LDA predicts that Co3Fe3P4 in Pmm2 (remark: doubtful: it includes the strain energy of another functional's geometry) has a formation energy of -0.57 eV per atom.
PET-OMat-S (machine-learned potential) gives HfSTe in P3m1 (remark: doubtful: it includes the strain energy of another functional's geometry) a formation energy of -1.18 eV per atom.
LDA predicts that CdGeI4 in Pm has a formation energy of -0.91 eV per atom.
MACE-MPA-0 (machine-learned potential) gives ordered Cd₀.₅Zn₀.₅S in P3m1 a formation energy of -0.70 eV per atom.
LAK gives ordered Hf₀.₂Zr₀.₈N in R3̄m (remark: doubtful: it includes the strain energy of another functional's geometry) a formation energy of -1.83 eV per atom.
LDA predicts that polar orthorhombic ZrO₂ (remark: doubtful: it includes the strain energy of another functional's geometry) has a formation energy of -3.90 eV per atom. Experimentally, ZrO2 (baddeleyite, P21/c) has a formation enthalpy of -1097.5 kJ/mol (298 K).
PBE gives Al₂InScO₆ in Cm (remark: doubtful: it includes the strain energy of another functional's geometry) a formation energy of -2.72 eV per atom.
r2SCAN predicts that NiCu4Al5 in Cm has a formation energy of -0.33 eV per atom.
r2SCAN+D3(BJ) predicts that a 2D sheet of ZrTe₅ in Cmcm (1 ML) has a formation energy of -0.49 eV per atom.
PET-OMat-S (machine-learned potential) predicts that Al₂GaP₃ in P3m1 has a formation energy of -0.56 eV per atom.
LDA predicts that a 2D sheet of ReNa₂I₆ in R3̄ (1 ML) (remark: doubtful: it includes the strain energy of another functional's geometry) has a formation energy of -0.76 eV per atom.
PBE gives FeHf₃Sc₃Te₂ in Amm2 a formation energy of -0.53 eV per atom.
SevenNet-l3i5+D3(BJ) (machine-learned potential) gives a sheet of BiGaCS in R3m (1 layer) a formation energy of 0.29 eV per atom.
RPBE predicts that ordered Ta₀.₅Nb₀.₅P in Imm2 (remark: doubtful: it includes the strain energy of another functional's geometry) has a formation energy of -0.94 eV per atom.
PET-OMat-S+D3(BJ) (machine-learned potential) gives Cd₂Ca₂SbAsI₂ in Fmm2 a formation energy of -0.70 eV per atom.
PBE+D3(BJ) gives a sheet of Sn5S7Se3 in Cm (1 layer) a formation energy of -0.39 eV per atom.
SevenNet-l3i5 (machine-learned potential) gives ordered Cs₀.₇₅K₀.₂₅Br in Im3̄m a formation energy of -1.81 eV per atom.
PBE+D3(BJ) gives Bi₃SbS₃Te₃ in Cm a formation energy of -0.27 eV per atom.
PET-MAD-S 1.6 (machine-learned potential) gives ordered Al₀.₅Ga₀.₅P in Cm a formation energy of -0.63 eV per atom.
PBEsol+D3(BJ) predicts that Sb₂S₃ in C2/m (remark: doubtful: it includes the strain energy of another functional's geometry) has a formation energy of -0.37 eV per atom. In the lab, Sb2S3 (Pnma) shows a formation enthalpy of -36 kcal/mol (298 K).
r2SCAN gives ordered Sc₀.₆Al₀.₄N in C2/m a formation energy of -1.77 eV per atom.
PBEsol predicts that AlIn₂ScN₄ in P2/m has a formation energy of -0.68 eV per atom.
PBE predicts that Ga₃In₂ScN₆ in Cm has a formation energy of -0.40 eV per atom.
SevenNet-l3i5 (machine-learned potential) gives Na4Zn4AsPSb2 in I4mm a formation energy of -0.36 eV per atom.
PET-OMAD-S+D3(BJ) (machine-learned potential) gives BiSb₃Se₂Te₂S₂ in Cm a formation energy of -0.24 eV per atom.
r2SCAN+D3(BJ) predicts that β-CsCl has a formation energy of -2.30 eV per atom. When CsCl (Pm-3m) is measured, the formation enthalpy is -442.9 kJ/mol (compiled standard enthalpy).
LDA predicts that B₂CSe in R3m (remark: doubtful: it includes the strain energy of another functional's geometry) has a formation energy of 0.25 eV per atom.
LDA predicts that quartz (SiO₂) in P3₂21 (remark: doubtful: it includes the strain energy of another functional's geometry) has a formation energy of -3.14 eV per atom. Experimentally, it has a formation enthalpy of -910.94 kJ/mol (alpha, 298 K).
r2SCAN gives PtTiSiGe in Pmn2₁ (remark: doubtful: it includes the strain energy of another functional's geometry) a formation energy of -0.58 eV per atom.
PBEsol gives Zn₂HgCd₂Se₄S in Cm a formation energy of -0.52 eV per atom.
LDA predicts that Hg₃Cd₃Se₅Te in P3m1 (remark: doubtful: it includes the strain energy of another functional's geometry) has a formation energy of -0.33 eV per atom.
PET-OMat-S (machine-learned potential) gives Al₂InAs₂Sb in P3m1 a formation energy of -0.25 eV per atom.